Computed values

* wurtzite ZnO in P63mc: revPBE+D3 (remark: without LO-TO splitting) highest Γ-point phonon frequency 519 cm-1 [experimental value: highest zone-centre phonon = 551.7 cm⁻¹ (single crystal, 10 K, inelastic neutron scattering)]
* scandium indium aluminum oxide (ScInAl₂O₆) in P-3m1: SevenNet-0 (machine-learned potential) elastic stiffness c44 111.6 GPa
* calcium niobium oxide (Ca₂Nb₂O₇) in Cmc2₁: SevenNet-l3i5 (machine-learned potential) bulk modulus B 100 GPa
* cubic CsPbF3 in Pm-3m: HSE06 hybrid DFT calculated smallest direct gap 3.705 eV